Calculated properties

Formula & Space group & Case & Theory & Result & observed \\
\hline
Sc4O4SeS & P-3m1 & (01-12) surface & band alignment in G0W0 (on r2SCAN's bands) & quasiparticle ionisation energy (IE) from G_0W_0 5.71 eV; EA (G0W0, most stable surface) 2.83 eV & - \\
Ga2Al2SeS5 & Pmc21 & (010) surface & band alignment in G0W0 (on r2SCAN's bands) & quasiparticle ionisation energy (IE) from G_0W_0 7.54 eV; EA (G0W0, most stable surface) 3.80 eV & - \\
Tl(BF$_{4}$)F$_{2}$ (100) & Pnma, orthorhombic & - & band alignment in G0W0 (on r2SCAN's bands) & quasiparticle ionisation energy (IE) from G_0W_0 12.17 eV; EA (G0W0, most stable surface) 5.87 eV & - \\
anatase TiO2 & I41/amd & (101) surface & band alignment in G0W0 (on r2SCAN's bands) & quasiparticle ionisation energy (IE) from G_0W_0 8.28 eV; EA (G0W0, most stable surface) 4.55 eV & ionisation energy = 8.07 eV ((101) face, photoelectron spectroscopy); TiO2 (anatase, I41/amd): electron affinity = 3.9 eV \\
GaTeI (010) & Pnnm, orthorhombic & - & band alignment in G0W0 (on r2SCAN's bands) & quasiparticle ionisation energy (IE) from G_0W_0 7.02 eV; EA (G0W0, most stable surface) 4.20 eV & - \\
InSnF3 & P4/nmm & (001) surface, against: Si & band alignment in G0W0 (on r2SCAN's bands) & quasiparticle ionisation energy (IE) from G_0W_0 7.22 eV; electron affinity χ at the G_0W_0 level 2.11 eV; electron barrier height Φ$_{e}$ from silicon at the most stable surface calculated with G0W0 2.51 eV; G0W0 valence band offset E$_{v}$(Si) − E$_{v}$(material) for the most stable surface 1.28 eV; minimum band offset relative to Si (G0W0) 1.28 eV & - \\
TaS$_{2}$Cl$_{2}$ (001) & C2/m, monoclinic & - & band alignment in G0W0 (on r2SCAN's bands) & quasiparticle ionisation energy (IE) from G_0W_0 6.27 eV; EA (G0W0, most stable surface) 3.51 eV & - \\
Sr2InO3Cl & P4/nmm & (001) surface & band alignment in G0W0 (on r2SCAN's bands) & quasiparticle ionisation energy (IE) from G_0W_0 7.05 eV; EA (G0W0, most stable surface) 2.68 eV & - \\
wurtzite BeTe (10-10) & P6$_{3}$mc, hexagonal & - & band alignment in G0W0 (on r2SCAN's bands) & quasiparticle ionisation energy (IE) from G_0W_0 6.28 eV; EA (G0W0, most stable surface) 2.86 eV & - \\
TiCl$_{2}$F$_{2}$ (001) & I4/mmm, tetragonal & - & band alignment in G0W0 (on r2SCAN's bands) & quasiparticle ionisation energy (IE) from G_0W_0 9.67 eV; EA (G0W0, most stable surface) 5.92 eV & - \\
LiTe$_{2}$O$_{4}$Cl (110) & P4/mmm, tetragonal & - & band alignment in G0W0 (on r2SCAN's bands) & quasiparticle ionisation energy (IE) from G_0W_0 7.55 eV; EA (G0W0, most stable surface) 5.94 eV & - \\
scheelite-type YVO4 & I41/a & (001) surface & band alignment in G0W0 (on r2SCAN's bands) & quasiparticle ionisation energy (IE) from G_0W_0 8.37 eV; EA (G0W0, most stable surface) 3.60 eV & - \\
Li8HgCd3Cl16 & Pm & (001) surface & band alignment in G0W0 (on r2SCAN's bands) & quasiparticle ionisation energy (IE) from G_0W_0 10.07 eV; EA (G0W0, most stable surface) 5.70 eV & - \\
PbHfF$_{8}$ (101) & I-4m2, tetragonal & - & band alignment in G0W0 (on r2SCAN's bands) & quasiparticle ionisation energy (IE) from G_0W_0 12.65 eV; EA (G0W0, most stable surface) 6.88 eV & - \\
Pb(AsF$_{6}$)F$_{3}$ (001) & P-1, triclinic & - & band alignment in G0W0 (on r2SCAN's bands) & quasiparticle ionisation energy (IE) from G_0W_0 13.29 eV; EA (G0W0, most stable surface) 8.57 eV & - \\
ThAlCN (10-10) & P6$_{3}$mc, hexagonal & - & band alignment in G0W0 (on r2SCAN's bands) & quasiparticle ionisation energy (IE) from G_0W_0 4.43 eV; EA (G0W0, most stable surface) 2.16 eV & - \\
LaAu$_{3}$O$_{6}$ (001) & C2/m, monoclinic & - & band alignment in G0W0 (on r2SCAN's bands) & quasiparticle ionisation energy (IE) from G_0W_0 6.63 eV; EA (G0W0, most stable surface) 4.19 eV & - \\
TlSbO$_{2}$ (010) & C2/c, monoclinic & - & band alignment in G0W0 (on r2SCAN's bands) & quasiparticle ionisation energy (IE) from G_0W_0 5.54 eV; electron affinity χ at the G_0W_0 level 3.16 eV & - \\
ordered CdTe$_{0.75}$Se$_{0.25}$ (010) & Pmm2, orthorhombic & - & band alignment in G0W0 (on r2SCAN's bands) & quasiparticle ionisation energy (IE) from G_0W_0 6.30 eV; EA (G0W0, most stable surface) 4.71 eV & - \\
TlBiCl$_{6}$ (0001) & R3, rhombohedral & - & band alignment in G0W0 (on r2SCAN's bands) & quasiparticle ionisation energy (IE) from G_0W_0 9.02 eV; EA (G0W0, most stable surface) 5.19 eV & - \\
PbTiO$_{4}$ (010) & P2/c, monoclinic & - & band alignment in G0W0 (on r2SCAN's bands) & quasiparticle ionisation energy (IE) from G_0W_0 7.76 eV; EA (G0W0, most stable surface) 4.83 eV & - \\
AuGaO$_{2}$ (10-10) & P6$_{3}$/mmc, hexagonal & - & band alignment in G0W0 (on r2SCAN's bands) & quasiparticle ionisation energy (IE) from G_0W_0 6.01 eV; EA (G0W0, most stable surface) 4.73 eV & - \\
BaAg$_{2}$GeS$_{4}$ (001) & I-42m, tetragonal & - & band alignment in G0W0 (on r2SCAN's bands) & quasiparticle ionisation energy (IE) from G_0W_0 5.70 eV; EA (G0W0, most stable surface) 3.98 eV & - \\
TlPO$_{4}$ (021) & Pnma, orthorhombic & - & G0W0 from r2SCAN, with the vacuum from r2SCAN & quasiparticle ionisation energy (IE) from G_0W_0 9.05 eV; electron affinity χ at the G_0W_0 level 5.61 eV & - \\